{"formula": "ordered Ga0.8Al0.2N", "sg": "R3m", "case": "+1.12% shear strain between [1-100] and [0001]", "xc": "SevenNet-0+D3(BJ) (machine-learned potential)", "energy relative to the unstrained cell [meV/atom]": 0.344, "shear stress [GPa]": 0.869}
{"formula": "LaBiAl2O6", "sg": "I-42m", "xc": "PBE0@PBE", "calculated smallest direct gap [eV]": 4.737}
{"formula": "YGa3B3", "sg": "R3m", "xc": "MACE-MPA-0 (machine-learned potential)", "formation energy [eV per atom]": 0.2}
{"formula": "InAgCl4", "sg": "C2/m", "case": "+1.5% biaxial strain in the (100) plane", "xc": "LDA", "volume [Å³ per atom]": 24}
{"formula": "MnPt2Ni9", "sg": "P4/mmm", "xc": "PBE", "formation energy [eV per atom]": -0.1}
{"formula": "Ga2Se2Te", "sg": "R3m", "xc": "PET-OMat-S (machine-learned potential)", "remark": "doubtful: it includes the strain energy of another functional's geometry", "formation energy [eV per atom]": -0.3}
{"formula": "CdSnTe2", "sg": "R-3m", "xc": "PBE", "volume [Å³ per atom]": 31}
{"formula": "V2TiZrO8", "sg": "C222", "xc": "PBEsol", "density of states within about 0.4 eV of the Fermi level [states/eV per atom]": 0.426, "spin polarisation near the Fermi level [%]": 88.69, "largest spin moment on one atom [μB]": 0.950}
{"formula": "Sc2La3N5", "sg": "C2/m", "xc": "PBEsol", "shortest distance from Sc to its first shell of neighbours [Å]": 2.211, "longest distance from Sc to its first shell of neighbours [Å]": 2.635}
{"formula": "body-centered cubic columbium", "xc": "PBE", "density of states within about 0.2 eV of the Fermi level [states/eV per atom]": 1.564, "mean Fermi velocity [10⁵ m/s]": 5.450, "Drude plasma energy (mean over directions) [eV]": 9.060, "resistivity times mean free path, ρλ (mean over directions) [10⁻¹⁶ Ω m²]": 3.972, "measured": "plasma energy 7.91 eV (from infrared Drude fit, optical), product of resistivity and mean free path 3.7 10⁻¹⁶ Ω m² (the empirical constant of Goodman and Kuhn)"}
{"formula": "CoMo2", "sg": "Fm-3m", "case": "at 8 GPa", "xc": "EAM (force field)", "volume [Å³ per atom]": 16}
{"formula": "ordered Zr0.5Ti0.5Si", "sg": "Pmm2", "case": "at 10 GPa", "xc": "LDA", "calculated band gap [eV]": 0.0}